Simulation summary

At the PBEsol level, Rh6CuNiAl4 [I4/mmm, no. 139] (under biaxial strain of -2.25% in the (100) plane) (remark: without LO-TO splitting) shows a highest optical phonon frequency at Γ of 393 1/cm.
According to N12, Mg2Si [Fm-3m] (+2% biaxial strain in the (111) plane, other dimensions held) (remark: without LO-TO splitting) has a highest optical phonon frequency at Γ of 301 1/cm. As measured, unstrained Mg2Si (Fm-3m) has a highest zone-centre phonon of 266.9 cm⁻¹ (300 K, infrared-active TO mode).
At the PBEsol level, La3NiAg2 [P4/mmm, no. 123] (using the Y3NiAg2 cell parameters) (remark: without LO-TO splitting) shows a highest optical phonon frequency at Γ of 145 1/cm.
At the PBEsol level, TiMo2B4 [Immm, no. 71] (remark: without LO-TO splitting) shows a highest optical phonon frequency at Γ of 840 1/cm.
At the PBEsol level, MnFeB2 [Amm2, no. 38] (under biaxial strain of +1.5% in the (001) plane) (remark: without LO-TO splitting) shows a highest optical phonon frequency at Γ of 740 1/cm.
According to r2SCAN, Sn8S3Se4Te [R3m] (remark: without LO-TO splitting) has a highest optical phonon frequency at Γ of 219 1/cm.
At the PET-OMat-S+D3(BJ) (machine-learned potential) level, ZnSiN2 [R3m, no. 160] (remark: without LO-TO splitting) shows a highest optical phonon frequency at Γ of 1008 1/cm.
According to PBEsol, TiVCr4 [F-43m, no. 216] (remark: without LO-TO splitting) has a highest optical phonon frequency at Γ of 455 1/cm.